DFT results

When monoclinic GaInSeTe (space group Cm, no. 8) is calculated with HSE06@PBE, the calculated direct gap E_g,dir is 0.821 eV.
We ran HSEsol on the (11-20) surface of GaAlN2 (space group R3m) (9.4 Å film) and found that its calculated direct gap E_g,dir is 3.395 eV.
When tetragonal InScYN3 (space group I4mm, no. 107) is calculated with revTPSS, the calculated direct gap E_g,dir is 0.668 eV.
We ran r²SCAN on the (110) surface of zinc-blende ZnSe (space group F-43m) (12.0 Å film) and found that its calculated direct gap E_g,dir is 2.313 eV. Experimentally, ZnSe (F-43m) has a band gap of 2.7 eV (p-type).
When the (001) surface of cubic InAs (space group Pa-3, no. 205) (11.1 Å film) is calculated with HSE, the calculated direct gap E_g,dir is 0.867 eV. Measurements on bulk InAs (cubic, F-43m) find a band gap of 0.36 eV (300 K).
When tetragonal ZrGeO4 (space group I-4m2, no. 119) is calculated with GGA-PBE, the calculated direct gap E_g,dir is 3.122 eV.
We ran GGA-PBEsol on tetragonal Rb2ClBr (space group P4/mmm, no. 123) and found that its calculated direct gap E_g,dir is 4.339 eV.
When the (111) surface of cubic SrCl2 (12.0 Å film) is calculated with PBE+D4, the calculated direct gap E_g,dir is 5.505 eV. Experimentally, bulk SrCl2 (Fm-3m) has a band gap of 7.5 eV (Cl K and L2).